* tetragonal AgInSe₂: r²SCAN+rVV10 maximum zone-center phonon frequency without the nonanalytic correction 212 cm-1, position of the strongest IR band 199 cm-1, ratio of strongest-line to total infrared intensity (I_max/I_tot) 39 %, integrated intensity of the strongest infrared band 235 km/mol per formula unit, volume-normalized sum of all IR mode intensities 5.40 km/mol per Å³ [observed: highest zone-centre phonon = 219 cm⁻¹ (single crystal, polarised far-infrared reflectivity at room temperature)]